Simulation summary

| Formula | Symmetry | Case | expt. | Theory | Calculated bandgap energy [eV] |
|---|---|---|---|---|---|
| Pb2HfSnO6 | P4/mmm, no. 123 | - | - | PBE0 | 4.28 |
| KYS2 | R-3m | - | KYS2 (R-3m): optical gap 4.01 eV (at room temperature, from photoluminescence excitation spectra, on an Eu-doped single crystal) | PBE0@PBE | 4.15 |
| Pb2HfZrO6 | P4/mmm | - | - | LAK | 2.93 |
| Pb4FeTaO8 | Cmmm | - | - | DFT-r2SCAN | 0.99 |
| pyrochlore lanthanum dititanate | Fd-3m, no. 227 | +2% isotropic strain within the (001) plane | unstrained La2Ti2O7 (P21): optical gap 4.0 eV | DFT-PBE | 2.62 |
| MgCd2O3 | P-3m1, no. 164 | -1% isotropic strain within the (0001) plane | - | GLLB-SC | 1.96 |
| WMoTe4 | - | sheet | - | HSE06@PBE | 1.53 |
| CsFeS2 | Immm, no. 71 | - | - | B3LYP | 2.77 |